## Na4TiSnO6 [C2]
GGA-PBEsol results
average volume per atom: 12 Å3/atom

## scandium gallium indium oxide ScGaIn$_2$O$_6$ [R3]
GGA-PBE results
average volume per atom: 12 Å3/atom

## manganese monogermanide [P2$_1$3]
SevenNet-l3i5 (machine-learned potential) results
average volume per atom: 13 Å3/atom

## Cd3ZnTe2Se2 [Cmm2]
Stillinger-Weber (force field) results
average volume per atom: 29 Å3/atom

## SnPb$_2$SiGe$_4$ [Amm2]
DFT-LDA results
average volume per atom: 26 Å3/atom

## cesium indium selenide CsInSe$_3$ [P2$_1$/c]
GGA-PBEsol results
average volume per atom: 35 Å3/atom

## Mn-Co-Ni compound MnCoNi$_2$ [Pmmm]
MEAM (force field) results
average volume per atom: 11 Å3/atom

## nickel aluminum antimonide Ni$_2$AlSb [Pmn2$_1$]
DFT-LDA results
average volume per atom: 14 Å3/atom

## HfTiO4 [Pc]
DFT-LDA results
average volume per atom: 10 Å3/atom

## B1 cesium fluoride
r2SCAN meta-GGA results
average volume per atom: 27 Å3/atom
expt.: volume = 27.11 Å³/atom (diffraction)

## rubidium tin oxide Rb$_2$Sn$_2$O$_3$ [R-3m]
r2SCAN meta-GGA results
average volume per atom: 23 Å3/atom
expt.: volume = 23.07 Å³/atom (diffraction)

## rhombohedral Bi2Se3 [R-3m]
DFT-LDA results
average volume per atom: 27 Å3/atom
expt.: volume = 28.38 Å³/atom (diffraction)

## InTe [P-6m2]
PET-MAD-S 1.6+D3(BJ) (machine-learned potential) results
average volume per atom: 35 Å3/atom
expt.: InTe (Fm-3m): volume = 29.22 Å³/atom (diffraction)

## silica [Pna2$_1$]
BKS (force field) results
remark: doubtful
average volume per atom: 15 Å3/atom
expt.: SiO2 (P3221): volume = 12.56 Å³/atom (298 K, diffraction)

## Heusler LiPd$_2$Ga
PET-MAD-S 1.6 (machine-learned potential) results
average volume per atom: 14 Å3/atom

## Nb-V compound NbV [Pm-3m]
GGA-PBEsol results
average volume per atom: 15 Å3/atom

## InGaPSb [P3m1]
GGA-PBEsol results
average volume per atom: 27 Å3/atom

## luzonite-type Al$_{0.25}$Ga$_{0.75}$As
PET-OMAD-S (machine-learned potential) results
average volume per atom: 23 Å3/atom

## hafnium titanium nitride Hf$_2$TiN$_3$ [Immm]
GGA-PBEsol results
average volume per atom: 11 Å3/atom

## tungsten molybdenum sulfide W$_2$MoS$_6$ [Cm]
PBE+D3(BJ) results
average volume per atom: 17 Å3/atom

## zinc-blende aluminum arsenide
PET-MAD-S 1.6 (machine-learned potential) results
average volume per atom: 23 Å3/atom
expt.: volume = 22.67 Å³/atom (diffraction)

## barium strontium lead oxide BaSr$_2$PbO [P4/mmm]
GGA-PBE results
average volume per atom: 30 Å3/atom

## terbium vanadate [I4$_1$/amd]
SevenNet-0 (machine-learned potential) results
average volume per atom: 14 Å3/atom
expt.: volume = 13.58 Å³/atom (diffraction)

## InGa$_5$P$_3$As$_3$ [P31m]
r2SCAN meta-GGA results
average volume per atom: 22 Å3/atom